Calculations on BeS [P42/mnm] (+4.5% (001) biaxial strain) with DFT (r2SCAN) (remark: without LO-TO splitting) yield an ω_max(Γ) of 594 cm^-1.

Calculations on α-Li2O (uniaxial [110] strain of +0.8%) with DFT-PBEsol (remark: without LO-TO splitting) yield an ω_max(Γ) of 538 cm^-1. In the lab, unstrained Li2O (antifluorite, Fm-3m) shows a highest zone-centre phonon of 520 cm⁻¹ (powder, Raman spectroscopy).

With hybrid DFT (HSE06), we obtain for LaAlF6 [Fm-3m] (remark: without LO-TO splitting) an ω_max(Γ) of 631 cm^-1.

Calculations on Ta6CuSn [Pm-3] with DFT-PBEsol (remark: without LO-TO splitting) yield an ω_max(Γ) of 220 cm^-1.

Calculations on Ta3Cr2 [I4/mmm] with DFT-PBEsol (remark: without LO-TO splitting) yield an ω_max(Γ) of 276 cm^-1.

Calculations on BeHg3Te4 [P-4m2] with N12 (remark: without LO-TO splitting) yield an ω_max(Γ) of 415 cm^-1.

With DFT-PBEsol, we obtain for Ti2ZrVGe2 [P-4m2] (remark: without LO-TO splitting) an ω_max(Γ) of 321 cm^-1.

Calculations on ordered Cd0.25Zn0.75S0.75Te0.25 [P3m1] with DFT-PBEsol (remark: without LO-TO splitting) yield an ω_max(Γ) of 323 cm^-1.

Calculations on Ag2B [P63/mmc] with hybrid DFT (HSE06) (remark: without LO-TO splitting) yield an ω_max(Γ) of 430 cm^-1.

Calculations on PdRuF6 [R-3] (-1% biaxial strain in the (0001) plane) with SevenNet-0 (machine-learned potential) (remark: without LO-TO splitting) yield an ω_max(Γ) of 500 cm^-1.

With DFT (LDA), we obtain for SnSe [R-3m] (with the lattice vectors of GeSe) (remark: without LO-TO splitting) an ω_max(Γ) of 228 cm^-1.

Calculations on Ru4Al3Sn [Pmmm] with hybrid DFT (HSE06) (remark: without LO-TO splitting) yield an ω_max(Γ) of 342 cm^-1.